Computed values

| formula | symmetry | system | functional | remark | result | observed |
|---|---|---|---|---|---|---|
| ordered Cd0.75Mg0.25S0.75Se0.25 | P3m1 | - | GLLB-SC | - | calculated bandgap 2.3 eV | - |
| AlBAs2 | R3m | 20 GPa | r²SCAN+D3(BJ) | doubtful: the gap is so narrow that the bands may be crossed or inverted | calculated bandgap 0.1 eV | - |
| ordered LiMgSb0.5As0.5 | P4mm | - | PBEsol+D3 | - | lowest zone-center optical phonon frequency (negative if imaginary) 34.30 cm^-1 | - |
| MoS2 | P63mc | - | rVV10 | - | atomic volume 18 Å3/atom | MoS2 (R3m): volume 17.68 Å³/atom (diffraction) |
| Ca2Ag3 | P-3m1 | - | r²SCAN+SOC | - | DOS near E_F (about ±0.2 eV) 0.491 states/eV per atom | - |
| CdZnS2 | P63mc | - | TPSS | - | calculated lowest direct band-gap energy E_dir 1.562 eV | - |
| KAu2P2 | I4/mmm | fixed KRh2P2 cell | r²SCAN | - | ρλ along the c-axis 22.22 10⁻¹⁶ Ω m² | - |
| lonsdaleite Ge | - | +2.4% (11-20) biaxial strain | SevenNet-l3i5 (machine-learned potential) | without LO-TO splitting | highest Γ-point phonon frequency 218 cm^-1 | unstrained Ge (4-layer polytype, P63/mmc): highest zone-centre phonon 299 cm⁻¹ (powder, Raman) |
| TlLiCd3O4 | Cm | - | r²SCAN | - | lowest zone-center optical phonon frequency (negative if imaginary) -26.90 cm^-1; mean electronic dielectric constant ε_∞ 5.715; static refractive index n(0) averaged over directions 2.390 | - |
| KSc2FeO6 | R-3 | fixed KLa2FeO6 cell | HSE | - | magnetic moment per atom 0.3 μ_B/atom | - |
| YZn2Ga2 | I4/mmm | 3 GPa | r²SCAN | without LO-TO splitting | highest Γ-point phonon frequency 271 cm^-1 | - |
| LaAlTa2O8 | Imm2 | - | GGA-PBEsol | - | atomic volume 13 Å3/atom | - |
| ordered CaIn0.5Ga0.5N | P4mm | 3 GPa | GGA-PBEsol | without LO-TO splitting | highest Γ-point phonon frequency 706 cm^-1 | - |
| W3Rh5 | Amm2 | - | GGA-PBEsol | - | atomic volume 14 Å3/atom | - |
| MgCd2SSe2 | P3m1 | - | GGA-PBEsol | - | formation energy per atom -0.8 eV atom⁻¹ | - |
| ordered Mg0.5Cd0.5Te | R3m | - | GGA-PBEsol | - | lowest zone-center optical phonon frequency (negative if imaginary) 33.44 cm^-1 | - |
| TaRhPtPd | I-4m2 | - | HISS | - | DOS near E_F (about ±0.2 eV) 0.364 states/eV per atom; mean Fermi speed 6.238 10⁵ m/s | - |
| RhPt5 | C2/m | - | HSE | - | lowest zone-center optical phonon frequency (negative if imaginary) 80.54 cm^-1 | - |
| BaLaCuO4 | I4mm | - | GGA-PBEsol | - | atomic volume 14 Å3/atom | - |
| PdNiInSn | F-43m | - | GGA-PBEsol | - | DOS near E_F (about ±0.2 eV) 0.328 states/eV per atom; mean Fermi speed 8.089 10⁵ m/s; arithmetic mean of the Voigt and Reuss shear moduli 23.22 GPa; modulus of elasticity (Hill average) 65.74 GPa; direction-averaged Drude plasma frequency 6.021 eV; orientationally averaged ρλ figure of merit 11.62 10⁻¹⁶ Ω m² | - |
| HfZr2SiC4 | P3m1 | biaxially strained by +1.5% in the (11-20) plane, cell otherwise fixed | GGA-PBEsol | - | calculated lowest direct band-gap energy E_dir 0.894 eV | - |
| HfSe2Br2 | C2/m | - | rVV10 | - | arithmetic mean of the Voigt and Reuss shear moduli 14.48 GPa; modulus of elasticity (Hill average) 36.76 GPa; ω_max(Γ) of the simulation cell 288.7 cm^-1; ν (Hill average) 0.269 | - |
| AuInSn | P63mc | - | AM05 | - | atomic volume 24 Å3/atom | - |
| ZrRu2Si | Fm-3m | ε_[001] = -2%, uniaxial | GGA-PBEsol | - | atomic volume 14 Å3/atom | - |